Computed values

WZ GaAs(10-10) surface, 13.9 Å film
functional: PBE
CBM depth below vacuum: 4.01 eV
expt.: GaAs (cubic, F-43m): electron affinity = 4.07 eV

Sb2Se3 (space group Pnma), sheet, 1 layer
functional: LDA
CBM depth below vacuum: 4.51 eV
expt.: Sb2Se3 (Pnma): electron affinity = 4.15 eV

PbSnSeTe(11-20) surface (space group R3m, No. 160), 4.4 Å film
functional: PBEsol
CBM depth below vacuum: 3.60 eV

ordered Sc0.5Al0.5N(11-20) surface (space group P3m1, No. 156), 5.0 Å film
functional: LDA
CBM depth below vacuum: 2.65 eV

YCl3 (space group C2/m, No. 12), two-dimensional crystal, 2 layers
functional: r²SCAN+D3(BJ)
CBM depth below vacuum: 3.27 eV

β-NbNO(010) surface, 10.0 Å film
functional: PBEsol
CBM depth below vacuum: 2.26 eV

NaSb(001) surface (space group P2_1/c, No. 14), 16.4 Å film
functional: PBEsol
CBM depth below vacuum: 2.76 eV

Ga2GeSiO7(010) surface (space group Cm, No. 8), 12.4 Å film
functional: PBE
CBM depth below vacuum: 4.77 eV

ε-GaTe (space group P-6m2), sheet, 2 layers
functional: PBE+rVV10L
remark: doubtful
CBM depth below vacuum: 4.00 eV

In3P2Sb (space group I-4m2), (100) surface, 4.4 Å film
functional: r²SCAN+D3(BJ)
CBM depth below vacuum: 3.64 eV

ZrSe2 (space group Pca21), (100) surface, 10.0 Å film
functional: HSE06@PBE
CBM depth below vacuum: 2.76 eV
expt.: ZrSe2 (P-3m1): electron affinity = 5.02 eV ((001) face, photoemission threshold minus known band gap)

Rh2S3, (0001) film, about 8 Å thick
functional: WC
CBM depth below vacuum: 4.97 eV